With DFT-PBEsol, we obtain for LiAlNi4Se8 (space group I-4m2) a density of states within about 0.4 eV of the Fermi level of 0.609 states/eV per atom.

Calculations on Mg6Sb3As (space group R-3m) with DFT-r2SCAN yield a volume of 27.4 Å³ per atom.

With DFT-PBEsol, we obtain for L12 TiPt3 (space group Pm-3m) (remark: doubtful) a density of states within about 0.4 eV of the Fermi level of 0.564 states/eV per atom.

Calculations on Ga2GeSiO7 (space group Cm) with MACE-MPA-0 (machine-learned potential) yield an energy of formation of -2.17 eV per atom.

Calculations on a (001) slab of NaBiF6 (sodium hexafluorobismuthate) (space group Fm-3m) (8.6 Å thick) with DFT-PBEsol yield a surface energy of 0.07 J/m².

Calculations on the (110) surface of zinc-blende AlAs (space group F-43m) (6.1 Å film) with DFT-PBEsol yield an ionization potential of 5.39 eV. In experiments on AlAs (F-43m), the ionisation energy is 6 eV.

Calculations on SnO2 (space group Pbca) with MACE-MPA-0 (machine-learned potential) yield a volume of 13.1 Å³ per atom. In experiments on SnO2 (P42/mnm), the volume is 11.91 Å³/atom (diffraction).

Calculations on WAl4 (space group P1) with DFT (LDA) (remark: doubtful) yield a density of states within about 0.4 eV of the Fermi level of 0.284 states/eV per atom.

With DFT-r2SCAN, we obtain for C-site N (next to 4 Si) in GeSi3C3Sn (space group P3m1) (x_N = 16.7%) a lattice constant a of 3.410 Å, a lattice constant c of 11.25 Å, a mean distance from the doped site to its 4 nearest neighbours of 1.958 Å and a change in volume per atom of 0.493 %.

Calculations on SnGe (11-20) (space group P3m1) (4.3-Å-thick slab passivated with hydrogen) with DFT-PBEsol yield an electron affinity of 3.43 eV.

With DFT-r2SCAN, we obtain for Sn2Ge5Si (space group R3m) a density of states within about 0.4 eV of the Fermi level of 0.058 states/eV per atom.

With PBE+D3(BJ), we obtain for a sheet of Sn3S2Se4 (space group Cm) (layer count 2) (remark: doubtful) an electron affinity of 5.12 eV.

Calculations on a neutral Zn-site vacancy in Cd2ZnS3 (space group Imm2) (simulation box of 30 atoms) with DFT-r2SCAN (remark: doubtful: the moment doesn't fit the electron count, so bands are partly filled on this k-mesh) yield a calculated widest gap near the Fermi level of 1.800 eV and a calculated gap between filled and empty levels of 0.000 eV.

Calculations on Bi-site Sn (6-fold site) in laitakarite (Bi4Se3) (1 out of 16) with PBE+D3(BJ) yield a lattice constant a of 4.233 Å, a lattice constant c of 40.13 Å, a mean distance from the doped site to its 6 nearest neighbours of 2.988 Å and a change in volume per atom of -0.489 %.

With DFT-HSE06, we obtain for O-site F in CaC2-type barium peroxide (x_F = 10%) (remark: doubtful) a calculated widest gap near the Fermi level of 1.697 eV.

With WC, we obtain for a (110) film of W (tungsten) (~11 Å thick) a density of states within about 0.2 eV of the Fermi level of 0.726 states/eV per atom.

With DFT-PBEsol, we obtain for a neutral Mn-site vacancy in Na2MnCoAs2 (space group P-4m2) (simulation box of 24 atoms) (remark: doubtful) a mean outward shift of the defect site's first shell of neighbours of -0.168 Å and a largest shift of a host atom of 0.247 Å.

Calculations on TiOBr (space group Pmmn) with rev-vdW-DF2 yield a density of states within about 0.4 eV of the Fermi level of 0.536 states/eV per atom.

Calculations on Pb8Se3STe4 (space group R-3m) with MACE-MPA-0 (machine-learned potential) yield a volume of 32.4 Å³ per atom.

With rVV10, we obtain for Mo-site Sb (next to 6 S) in Mo3CrS4Se4 (space group P3m1) (1 out of 9) a calculated gap between filled and empty levels of 0.000 eV.

Calculations on B3 zinc oxide (110) (8.2 Å thick) with PET-OMAD-S+D3(BJ) (machine-learned potential) yield a surface energy of 1.38 J/m².

With DFT-PBE, we obtain for L12 NbRu3 a lattice constant a of 3.893 Å, a density of 11.15 g/cm³, a mean distance to the nearest neighbour of 2.752 Å and a shortest distance between two atoms of 2.752 Å.

With PBE+D3(BJ), we obtain for InGaO3 (0001) (space group R-3) (14.1 Å thick) (remark: doubtful: it includes the strain energy of another functional's geometry) a surface energy of 1.42 J/m².

With MACE-MPA-0 (machine-learned potential), we obtain for Sc2InN3 (001) (space group Immm) (19.2 Å thick) a surface energy of 2.60 J/m².